Computed values

With MACE-MPA-0 (machine-learned potential), we obtain for tetragonal Zn₃STe₂ in I4̄m2, #119 a V/N of 26.6 Å³ per atom.
Measurements on NiF2 (P42/mnm) find a volume of 11.11 Å³/atom (diffraction). With PBEsol, we obtain for rutile NiF2 in P42/mnm a V/N of 10.9 Å³ per atom.
Calculations on tetragonal WVN₂ in P4/mmm, #123 with PBE yield a V/N of 9.7 Å³ per atom.
Calculations on Hf4WSi5 in R-3m with PET-MAD-S 1.6 (machine-learned potential) yield a V/N of 18.1 Å³ per atom.
With SevenNet-0 (machine-learned potential), we obtain for LiBiHf2O6 in R3 a V/N of 13.2 Å³ per atom.
With PBE, we obtain for monoclinic Au₂As₂S₃TeSe₂ in Cm, #8 a V/N of 27.8 Å³ per atom.
With PBEsol, we obtain for orthorhombic Na₄Co₄PAs₃ in Pmm2, #25 a V/N of 16.7 Å³ per atom.
With PBE, we obtain for monoclinic Sn₃Si₂GeO₁₂ in P2, #3 (pressurized to 2.5 GPa) a V/N of 13.9 Å³ per atom.
With rigid-ion Morse (force field), we obtain for tetragonal BaAl₂SnO₆ in P4/mmm, #123 a V/N of 10.7 Å³ per atom.
With MACE-MPA-0 (machine-learned potential), we obtain for cubic KLaHf₂O₆ in Fm3̄m, #225 a V/N of 14.0 Å³ per atom.
Calculations on orthorhombic TaWMo in Fmm2, #42 (-0.8% isotropic strain within the (001) plane) with PET-OMat-S (machine-learned potential) yield a V/N of 16.5 Å³ per atom.
With PW91, we obtain for hexagonal potassium phosphide in P6₃/mmc, #194 a V/N of 36.0 Å³ per atom.
Calculations on BaSrZr2O6 in Amm2 (+3.6% biaxial strain in the (001) plane) with PBEsol yield a V/N of 15.0 Å³ per atom.
Calculations on trigonal FeCo₄Ni₃ in P3m1, #156 with PBEsol yield a V/N of 10.4 Å³ per atom.
Calculations on trigonal Ga₃AlN₂P₂ in P3m1, #156 (+1% isotropic strain within the (112̄0) plane) with PBEsol yield a V/N of 15.6 Å³ per atom.
With MACE-MPA-0 (machine-learned potential), we obtain for rhombohedral InGaNAs in R3m, #160 a V/N of 19.5 Å³ per atom.
Measurements on FeVO4 (Cmcm) at ambient pressure find a volume of 11.86 Å³/atom (diffraction). Calculations on orthorhombic ferric vanadate in Cmmm, #65 (pressurized to 15 GPa) with PBEsol yield a V/N of 8.7 Å³ per atom.
Calculations on rhombohedral Cr₂NF in R3̄m, #166 with PBEsol (remark: doubtful) yield a V/N of 10.2 Å³ per atom.
With LDA, we obtain for GaAlAsSb in R3m a V/N of 25.3 Å³ per atom.
With PBE, we obtain for monoclinic Sn₆C₅Ge in Cm, #8 a V/N of 18.2 Å³ per atom.
With PET-MAD-S 1.6 (machine-learned potential), we obtain for monoclinic HfNb₂TiO₈ in Pm, #6 (pressurized to 4 GPa) a V/N of 11.5 Å³ per atom.
As measured, PbBi2Nb2O9 (I4/mmm) at ambient pressure has a volume of 13.78 Å³/atom (diffraction). With PBE+D3(BJ), we obtain for tetragonal lead bismuth niobate in I4/mmm, #139 (pressurized to 8 GPa) a V/N of 12.8 Å³ per atom.
Calculations on trigonal Tl₂InBi₃ in P3̄m1, #164 with PET-OMat-S (machine-learned potential) yield a V/N of 31.5 Å³ per atom.
As measured, C (Fd-3m) has a volume of 5.67 Å³/atom (diffraction). With LDA, we obtain for rhombohedral carbon in R3̄m, #166 (initial space group R3̄m, form 1) a V/N of 8.8 Å³ per atom.
Calculations on CsCl-type LiMg (pressurized to 6 GPa) with r2SCAN yield a V/N of 17.1 Å³ per atom.
Calculations on rhombohedral WNbC₂ in R3̄m, #166 with PET-OMat-S (machine-learned potential) yield a V/N of 11.0 Å³ per atom.
Calculations on tetragonal BaCoSnTe₄ in I4̄, #82 with PET-OMat-S (machine-learned potential) yield a V/N of 35.9 Å³ per atom.
In the lab, unstrained SrTiO3 (Pm-3m) shows a volume of 11.91 Å³/atom (diffraction). With SevenNet-l3i5 (machine-learned potential), we obtain for cubic SrTiO3 in Pm-3m (+1% uniaxial strain along [111]) a V/N of 12.3 Å³ per atom.
With GFN1-xTB (tight binding), we obtain for monoclinic Al₆P₂As₃Sb in Cm, #8 (uniaxial [001] strain of +1.6%) a V/N of 22.2 Å³ per atom.
With rigid-ion Morse (force field), we obtain for orthorhombic GeSi₂O₆ in C222, #21 (+1.6% isotropic strain within the (001) plane) a V/N of 15.1 Å³ per atom.
With vdW-DF-cx, we obtain for trigonal NbSbBr in P3m1, #156 (-0.5% isotropic strain within the (0001) plane) a V/N of 23.7 Å³ per atom.
Calculations on W3Mo5 in Cmm2 (+3.6% uniaxial strain along [100]) with r2SCAN yield a V/N of 16.1 Å³ per atom.